Simulation summary

1. ordered Si0.125Ge0.875 (P-4m2, #115): PET-OMat-S (machine-learned potential) volume 23.4 Å³/atom
2. Cu2Ga3Zn3 (R32, #155): PET-OMAD-S (machine-learned potential) volume 14.2 Å³/atom
3. Al4As2NP (P-4m2, #115): GFN1-xTB (tight binding) (remark: without LO-TO splitting) highest zone-center phonon 437 cm-1
4. Ag4Co3IrTe8 (R-3m), -2% biaxial strain in the (0001) plane: GGA-PBEsol density of states within about 0.4 eV of the Fermi level 0.471 states/eV per atom, energy relative to the unstrained cell 6.608 meV/atom, mean in-plane stress, positive in tension -2.030 GPa
5. Bi3CoCu (P63mc, #186): MACE-MPA-0 (machine-learned potential) lowest optical phonon at the zone centre (negative if imaginary) 34.18 cm⁻¹
6. CsCl-type AgLi (Pm-3m, #221): GGA-PBEsol (remark: without LO-TO splitting) highest zone-center phonon 341 cm-1
7. GeInS3 (P-31m, #162): PBEsol+D3(BJ) electron effective mass 0.16 m_e
8. InNNd2O3 (I4mm, #107): PBEsol+SOC magnetic moment 0.84 μB/atom
9. Au5Pd4 (I4/mmm, #139): SevenNet-0 (machine-learned potential) (remark: without LO-TO splitting) highest zone-center phonon 130 cm-1
10. InNi3 (P63/mmc, #194): AM05 formation energy -0.10 eV/atom [experimental value: formation enthalpy -47.1 kJ/mol (at 298 K)]
11. C2Cr3Ga (P63/mmc, #194): HISS (remark: doubtful) volume 11.4 Å³/atom
12. Br3PbTl (Pnma, #62): GGA-PBEsol hole mass (harmonic mean over directions) 0.651 m_e